Computed values

C14H11Cl2NO [Cc] by r²SCAN => r2SCAN-calculated gap in the absence of spin-orbit effects 3.68 eV
KBi4F13 [I-4, tetragonal] by r²SCAN => r2SCAN-calculated gap in the absence of spin-orbit effects 5.72 eV
C3H16As2N2O8 [C2/c, monoclinic] by r²SCAN => r2SCAN-calculated gap in the absence of spin-orbit effects 5.21 eV
CdS (cadmium monosulfide) [P42/mnm, tetragonal] by r²SCAN => r2SCAN-calculated gap in the absence of spin-orbit effects 1.76 eV [measured: CdS (P63mc): band gap = 2.58 eV (at 1.3 K)]
AgScS2 [P-3m1] by r²SCAN => r2SCAN-calculated gap in the absence of spin-orbit effects 1.28 eV
Na3YIn2O6 [C2/m, monoclinic] by r²SCAN => r2SCAN-calculated gap in the absence of spin-orbit effects 3.18 eV
Ag2Ga2Te3S [C2, monoclinic] by r²SCAN => r2SCAN-calculated gap in the absence of spin-orbit effects 0.96 eV
Cs2S2 (dicesium disulfide) [P41212, tetragonal] by r²SCAN => r2SCAN-calculated gap in the absence of spin-orbit effects 2.47 eV
C17H14O2 [Cc, monoclinic] by r²SCAN => r2SCAN-calculated gap in the absence of spin-orbit effects 2.09 eV
N2S3Cl2 (chlorothiodithiazyl chloride) [P21, monoclinic] by r²SCAN => r2SCAN-calculated gap in the absence of spin-orbit effects 1.71 eV
C18H18S4 [P21/c] by r²SCAN => r2SCAN-calculated gap in the absence of spin-orbit effects 2.10 eV
Tl3Ga9O2S13 [P-6] by r²SCAN => r2SCAN-calculated gap in the absence of spin-orbit effects 2.51 eV
CsRa2I5 [Immm, orthorhombic] by r²SCAN => r2SCAN-calculated gap in the absence of spin-orbit effects 3.64 eV
BPSe4 [I222, orthorhombic] by r²SCAN => r2SCAN-calculated gap in the absence of spin-orbit effects 1.16 eV
Sn2OF2 [C2/m, monoclinic] by r²SCAN => r2SCAN-calculated gap in the absence of spin-orbit effects 2.62 eV
FrRb2Sb [Fm-3m, cubic] by r²SCAN => r2SCAN-calculated gap in the absence of spin-orbit effects 1.18 eV